Calculated properties

CdSc4Ir2 (R-3m) by MACE-MPA-0 (machine-learned potential) -> V/N 20.0 Å³/atom
TaCrW (P-4m2) by r2SCAN -> a 5.115 Å, c 7.117 Å, crystal density 14.87 g cm⁻³, average nearest-neighbor distance 2.592 Å
c-TiS<sub>2</sub>, -1.6% uniaxial deformation along [001] by WC -> V/N 18.5 Å³/atom; vs experiment: unstrained TiS2 (C2/m): volume 39.12 Å³/atom (diffraction)
LiRuC2O6 (R-3) by PBEsol+SOC -> magnetization M 0.09 μ_B/atom
SrTl<sub>2</sub>P<sub>2</sub> (P6<sub>3</sub>/mmc) by PET-OMAD-S+D3(BJ) (machine-learned potential) -> K<sub>0</sub> 51 GPa
Au<sub>9</sub>In<sub>4</sub> (P-43m) by HSE06 -> calculated band gap 0.00 eV
ordered NaPt<sub>2</sub>Se<sub>0.5</sub>S<sub>2.5</sub> (Cm) by PET-OMat-S (machine-learned potential) -> K<sub>0</sub> 34 GPa
Bi<sub>3</sub>Se<sub>4</sub> (R-3m) by TPSS -> electronic DOS in a window of about ±0.2 eV centered on the Fermi energy 0.369 states/eV per atom